Simulation summary

PET-OMAD-S (machine-learned potential) gives Pt2NCl (P-4m2) a shear modulus (Hill average) of 21.83 GPa, a Young's modulus (Hill average) of 62.25 GPa, an elastic constant C11 of 194.6 GPa, an elastic constant C12 of 74.85 GPa, an elastic constant C13 of 123.6 GPa and an elastic constant C33 of 271.1 GPa.

DFT-PBEsol gives Ca₂SiO₄ (P2₁/c) a shear modulus (Hill average) of 43.11 GPa, a Young's modulus (Hill average) of 112.1 GPa, a Poisson's ratio (Hill average) of 0.300, a longitudinal speed of sound in a polycrystal of 7.015 km/s and a transverse speed of sound in a polycrystal of 3.749 km/s. Measurements on Ca2SiO4 (phase not stated) find a Young's modulus of 140 GPa.

DFT-PBEsol predicts that CdSnS₂ (R-3m) has a shear modulus (Hill average) of 27.84 GPa, a Young's modulus (Hill average) of 74.03 GPa, an elastic constant C11 of 112.5 GPa, an elastic constant C12 of 55.02 GPa and an elastic constant C13 of 55.88 GPa.

PET-MAD-S 1.6 (machine-learned potential) predicts that Hf₂Ti₆CN₃ (C2/m) has a shear modulus (Hill average) of 102.0 GPa, a Young's modulus (Hill average) of 257.8 GPa, a Poisson's ratio (Hill average) of 0.264, a longitudinal speed of sound in a polycrystal of 6.600 km/s, a transverse speed of sound in a polycrystal of 3.739 km/s and an elastic Debye temperature of 523.2 K.

PET-MAD-S 1.6+D3(BJ) (machine-learned potential) gives HfTiF8 (P2) a shear modulus (Hill average) of 10.16 GPa and a Young's modulus (Hill average) of 24.94 GPa.

SevenNet-0 (machine-learned potential) predicts that Ag₆BSi₂ (P-62m) has a shear modulus (Hill average) of 5.36 GPa, a Young's modulus (Hill average) of 15.68 GPa, an elastic constant C11 of 70.15 GPa, an elastic constant C12 of 66.89 GPa, an elastic constant C13 of 59.99 GPa and an elastic constant C33 of 106.0 GPa.

MACE-MPA-0+D3(BJ) (machine-learned potential) gives Ga₂AlP₂As (P3m1) a shear modulus (Hill average) of 40.98 GPa, a Young's modulus (Hill average) of 106.4 GPa, an elastic constant C11 of 154.0 GPa, an elastic constant C12 of 61.91 GPa, an elastic constant C13 of 50.46 GPa and an elastic constant C33 of 158.9 GPa.

MACE-MPA-0 (machine-learned potential) gives V₁₃Cu₃ (P4/mmm) a shear modulus (Hill average) of 52.42 GPa, a Young's modulus (Hill average) of 141.8 GPa, an elastic constant C11 of 215.2 GPa, an elastic constant C12 of 133.4 GPa, an elastic constant C13 of 135.2 GPa and an elastic constant C33 of 206.2 GPa.

PET-OMat-S (machine-learned potential) predicts that SnGe₉ (Imm2) has a shear modulus (Hill average) of 37.21 GPa and a Young's modulus (Hill average) of 90.31 GPa.

GFN1-xTB (tight binding) gives Cu (Fm-3m) a shear modulus (Hill average) of 18.67 GPa, a Young's modulus (Hill average) of 51.54 GPa, an energy relative to the I4/mmm structure of -20.10 meV/atom, a Poisson's ratio (Hill average) of 0.381, a longitudinal speed of sound in a polycrystal of 3.583 km/s and a transverse speed of sound in a polycrystal of 1.572 km/s. In the lab, it shows a shear modulus of 44 GPa (approximate), a Young's modulus of 117 GPa (hard temper), a Poisson's ratio of 0.343 (A1 (fcc)), a longitudinal speed of sound of 5.01 km/s (approximate) and a transverse speed of sound of 2.26 km/s (polycrystal, 293 K).

PET-MAD-S 1.6 (machine-learned potential) predicts that MoGa2 (P63/mmc) has a shear modulus (Hill average) of 51.03 GPa, a Young's modulus (Hill average) of 136.2 GPa, an elastic constant C11 of 183.3 GPa, an elastic constant C12 of 133.8 GPa, an elastic constant C13 of 85.15 GPa and an elastic constant C33 of 263.6 GPa.

SevenNet-l3i5 (machine-learned potential) gives TiSiO₄ (Cmmm) a shear modulus (Hill average) of 134.2 GPa, a Young's modulus (Hill average) of 335.3 GPa, a Poisson's ratio (Hill average) of 0.249, a longitudinal speed of sound in a polycrystal of 9.835 km/s, a transverse speed of sound in a polycrystal of 5.688 km/s and an elastic Debye temperature of 892.8 K.

Stillinger-Weber (force field) gives Hg5S4Te (I-4m2) a shear modulus (Hill average) of 20.14 GPa, a Young's modulus (Hill average) of 54.46 GPa, an elastic constant C11 of 86.66 GPa, an elastic constant C12 of 43.27 GPa, an elastic constant C13 of 52.47 GPa and an elastic constant C33 of 83.02 GPa.

DFT (LDA) gives PbSe (I4/mmm) a shear modulus (Hill average) of 32.98 GPa, a Young's modulus (Hill average) of 83.65 GPa and a Poisson's ratio (Hill average) of 0.268. In experiments on PbSe (Fm-3m), the shear modulus is 26.2 GPa (isotropic average of measured elastic constants), the Young's modulus is 64.8 GPa and the Poisson's ratio is 0.291 (isotropic average of measured elastic constants).

PET-OMAD-S+D3(BJ) (machine-learned potential) predicts that LiGaS2 (Pca21) has a shear modulus (Hill average) of 20.85 GPa, a Young's modulus (Hill average) of 54.18 GPa, a highest zone-centre vibration of the computed cell of 449.4 cm⁻¹, an energy relative to the Pna21 order of 89.72 meV/atom, a Poisson's ratio (Hill average) of 0.299 and a longitudinal speed of sound in a polycrystal of 4.890 km/s.

MACE-MPA-0 (machine-learned potential) predicts that CrPbO4 (Cmmm) has a shear modulus (Hill average) of 48.73 GPa and a Young's modulus (Hill average) of 131.5 GPa.